First-principles data

Q: What does PBE give for BeBO$_{3}$ (P2/c, no. 13)?
A: The volume is 9.2 Å³ per atom.

Task: estimate the r2SCAN+rVV10 result for VNbK$_{2}$S$_{4}$ (Pmma, no. 51).
Answer: largest atomic moment 1.38 μB, magnetisation 0.00 T and lead of parallel spins over the best other order -139 meV per magnetic atom

Task: estimate the r2SCAN+rVV10 result for Bi$_{4}$Ca$_{5}$Ra (P$\bar{3}$m1, no. 164).
Answer: formation energy -1.06 eV per atom

Task: estimate the r2SCAN result for CoCs$_{4}$O$_{2}$F$_{3}$ (P4/nmm, no. 129).
Answer: density 5.00 g/cm³, energy above competing phases 61 meV/atom and cohesive energy 3.81 eV/atom

Task: estimate the a fit to the RPA's screening (on r2SCAN's bands) result for Na2O (Fm-3m).
Answer: inverse range of the screening 1.17 Å⁻¹

Task: estimate the r2SCAN result for Ti$_{2}$Sb (I4/mmm, no. 139).
Answer: volume 18.9 Å³ per atom

Q: What does vdW-DF3-opt2 give for Ga$_{2}$Mg$_{2}$S$_{5}$ (P$\bar{3}$m1, no. 164)?
A: The calculated band gap is 1.19 eV.

Task: estimate the r2SCAN+rVV10 result for boron trichloride (BCl$_{3}$) (P6$_{3}$/m, no. 176).
Answer: calculated least direct gap 5.34 eV

Q: What does r2SCAN+U give for Cs3NiO2(O2)2 (Imma)?
A: The formation energy is -1.10 eV per atom.

Q: What does r2SCAN+rVV10 give for MnCaNI (P$\bar{3}$m1, no. 164)?
A: The calculated band gap is 1.04 eV.

Task: estimate the r2SCAN result for NaEuO2 (R-3m).
Answer: calculated least direct gap 0.57 eV

Task: estimate the r2SCAN+rVV10 result for KBi2Cl7 (Cmmm).
Answer: formation energy -1.40 eV per atom

Q: What does r2SCAN+rVV10 give for Ga$_{2}$BeSe$_{4}$ (I$\bar{4}$, no. 82)?
A: The formation energy is -0.78 eV per atom.

Q: What does r2SCAN+U give for KBaCo2O4 (P21)?
A: The formation energy is -1.74 eV per atom.

Q: What does PBE give for ZrPd2Zn (Fm-3m)?
A: The formation energy is -0.65 eV per atom.

Q: What does r2SCAN+rVV10 give for AuBiOS (Cmme, no. 67)?
A: The density is 10.40 g/cm³, the energy above competing phases is 33 meV/atom, the cohesive energy is 3.79 eV/atom and the states at Fermi level is 0.02 per eV per atom.

Q: What does r2SCAN+D4 give for P$_{3}$O$_{5}$F$_{3}$ (Cm, no. 8)?
A: The formation energy is -2.25 eV per atom.

Q: What does r2SCAN give for Y2CrO6 (Ccce)?
A: The volume is 12.6 Å³ per atom.

Task: estimate the PBE result for Heusler SnTiFe$_{2}$ (Fm$\bar{3}$m, no. 225).
Answer: formation energy -0.26 eV per atom

Q: What does r2SCAN give for Be10Al2C5N2 (R3m)?
A: The volume is 7.5 Å³ per atom.

Q: What does r2SCAN+U give for SnMn$_{3}$Ca$_{4}$O$_{12}$ (P2$_{1}$/c, no. 14) (remark: the magnetic order is undecided)?
A: The largest atomic moment is 2.61 μB, the magnetisation is 0.16 T and the lead of parallel spins over the best other order is -9 meV per magnetic atom.

Task: estimate the r2SCAN result for CuTl$_{3}$F$_{6}$ (C2/m, no. 12).
Answer: largest atomic moment 1.13 μB, magnetisation 0.00 T and lead of parallel spins over the best other order -37 meV per magnetic atom

Task: estimate the r2SCAN result for GeS2 (Pna21).
Answer: formation energy -0.37 eV per atom
Measurements on GeS2 (P21/c) find a formation enthalpy of -125 kJ/mol, or -0.431 eV per atom (at 298 K, by fluorine bomb calorimetry).

Q: What does PBE give for V$_{2}$MnO$_{4}$ (Fd$\bar{3}$m, no. 227)?
A: The volume is 10.9 Å³ per atom.
In the lab, it shows a volume of 11.04 Å³/atom (diffraction).